Q: What does DFT-r2SCAN give for AgMg2AlTe4 in I-4?
A: The shear modulus is 15 GPa and the Young's modulus E is 40 GPa.

Task: estimate the DFT-r2SCAN result for the (1 0 2) facet of Sc$_{2}$PdAl in No. 123.
Answer: surface energy σ 1.33 J m-2

Q: What does isotropic Eliashberg theory in r2SCAN give for LaPt$_{2}$B$_{2}$C in No. 139?
A: The isotropic Eliashberg T$_{c}$ (r2SCAN) is 9.7 K.
In the lab, it shows a superconducting temperature of 10 K (LuNi2B2C type).

Q: What does DFT-HSE06 give for chalcopyrite CuGaS$_{2}$ in No. 122?
A: The κ$_{L}$ along a at 300 K (HSE06, BTE) is 8.99 W/mK, the κ$_{ph}$,b (300 K, HSE06 BTE) is 8.99 W/mK, the c-axis κ$_{l}$ at T = 300 K obtained by solving the BTE at the HSE06 level is 10.18 W/mK, the thermal-conductivity-weighted median phonon mean free path at 300 K from HSE06 BTE calculations is 189.5 nm, the κ$_{L}$,avg (300 K, isotopically pure, BTE, HSE06) is 9.44 W/mK and the 4-phonon scattering normalised by total scattering for heat-transporting modes at 300 K (phonon Boltzmann equation, HSE06 hybrid DFT) is 14.0 %.
Experimentally, it has a thermal conductivity of 9.3 W/(m K) (295 K).

Q: What does r2SCAN+rVV10 give for Rh$_{2}$SnSb in No. 26?
A: The E$_{form}$ is -0.57 eV/atom.

Task: estimate the r2SCAN+U result for Li$_{5}$VSi$_{2}$O$_{8}$ in No. 5.
Answer: B$_{0}$ 80 GPa

Q: What does DFT-HSE06 give for Bi$_{2}$Ge$_{3}$O$_{9}$ in No. 176?
A: The computed E$_{gap}$ is 4.68 eV.

Task: estimate the DFT-r2SCAN result for La$_{2}$Pd$_{12}$As$_{7}$ in No. 147.
Answer: computed E$_{gap}$ 0.00 eV

Task: estimate the DFT-HSE06 result for SnF$_{2}$ in No. 92.
Answer: computed E$_{gap}$ 4.26 eV

Task: estimate the r2SCAN0 result for Mg2GeO4 in Cmc21.
Answer: E$_{form}$ -2.49 eV/atom

Task: estimate the DFT (LDA) result for SrIr$_{2}$Sn$_{2}$ in No. 129.
Answer: theoretical density 11.06 g/cc, decomposition energy (negative if stable) 15 meV atom⁻¹ and N(E$_{F}$) 0.49 per eV per atom

Q: What does r2SCAN+rVV10 give for InAsS$_{4}$ in No. 10?
A: The total magnetic moment per atom is 0.00 μB/atom.